Computed values

[HSE06] TiTaAlC in P-3m1: mean density of states in a window of roughly ±0.2 eV centred on EF = 0.204 states/eV per atom
[optB86b-vdW] HfZr2TiO8 in P-42m, tetragonal, +0.5% (100) biaxial strain: calculated direct gap Eg,dir = 3.424 eV
[HSE06] SrMg3SnN4 in Cm, +1.5% biaxial strain in the (001) plane: a-axis length = 12.25 Å, unit-cell parameter b = 3.495 Å, lattice parameter c = 8.538 Å, crystallographic density Dx = 4.337 g/cm³, mean distance to the closest neighbouring atom = 2.127 Å, distance from strontium to the closest atom in its first coordination shell = 2.741 Å
[OFR2] PtIr3 in Cmmm, orthorhombic: calculated bandgap energy = 0.00 eV
[GW (G0W0 from HSE06)] Au2BrI in P-421m, tetragonal, -1% uniaxial strain parallel to [110]: calculated bandgap energy = 2.52 eV
[HSE06] Cd2HgSeTe2 in Imm2, orthorhombic: a-axis length = 4.553 Å, unit-cell parameter b = 4.556 Å, lattice parameter c = 19.22 Å, crystallographic density Dx = 6.327 g/cm³, mean distance to the closest neighbouring atom = 2.762 Å, average distance from Te to its 4 nearest neighbors = 2.825 Å
[r2SCAN] Zr4ZnAg3In4 in Imm2, orthorhombic: average distance from Zn to its 11 nearest neighbors = 3.017 Å
[r2SCAN] Zr6InGa2N3 in C2/m: average distance from the In site to its 12 nearest neighbors = 3.136 Å
[DD-r2SCANH] CdIn2Se4 in I4/m: calculated bandgap energy = 2.20 eV [observed: CdIn2Se4 (P-42m): band gap = 1.55 eV (photocurrent spectral response in a photoelectrochemical cell)]
[PET-OMAD-S (machine-learned potential)] Pd3PtAl8 in Pm-3m: volume = 17.0 Å3/atom
[PBEsol] Hf4InGaN2 in P-6m2: volume = 15.8 Å3/atom
[rev-vdW-DF2] La2SnPbO2 in P4mm, tetragonal (remark: doubtful): mean density of states in a window of roughly ±0.4 eV centred on EF = 0.320 states/eV per atom